Crystal & Symmetry & System & measured & Theory & E_form [eV per atom] \\
\hline
2H-tungsten disulfide & #194 & - & formation enthalpy = -259.4 kJ/mol (thermochemical tables) & r2SCAN+rVV10 & -0.92 \\
ordered CsTe0.5Se1.5 & #8 & - & - & r2SCAN+rVV10 & -0.83 \\
LiAg2VO4 & #121 & - & - & r2SCAN meta-GGA & -1.66 \\
lead magnesium tungstate (Pb2MgWO6) & #31 & - & - & r2SCAN meta-GGA & -2.10 \\
CaCu4Zn & #187 & - & - & r2SCAN meta-GGA & -0.15 \\
Li8SrSi & R-3m & - & - & r2SCAN meta-GGA & -0.06 \\
CsInF4 & Amm2 & - & - & DFT (PBEsol) & -2.65 \\
Li2B2TeSe3 & C2 & - & - & r2SCAN meta-GGA & -0.56 \\
ZnIn3 & #166 & - & - & r2SCAN meta-GGA & 0.05 \\
Li2Fe3NiSi2 & #115 & no spin & - & r2SCAN meta-GGA & 0.00 \\
ZrSb2Se5 & #12 & - & - & HSE06+D3 & -0.68 \\
Li2FeTeO6 & #2 & - & - & r2SCAN+U & -1.55 \\
K2MgV4O12 & #198 & - & - & r2SCAN meta-GGA & -2.59 \\
Y2PdSi3 & #191 & - & - & r2SCAN meta-GGA & -0.96 \\
Rb2SiTe4 & C2/m & - & - & r2SCAN+rVV10 & -0.70 \\
Li2La3O6 & #69 & - & - & r2SCAN meta-GGA & -2.99 \\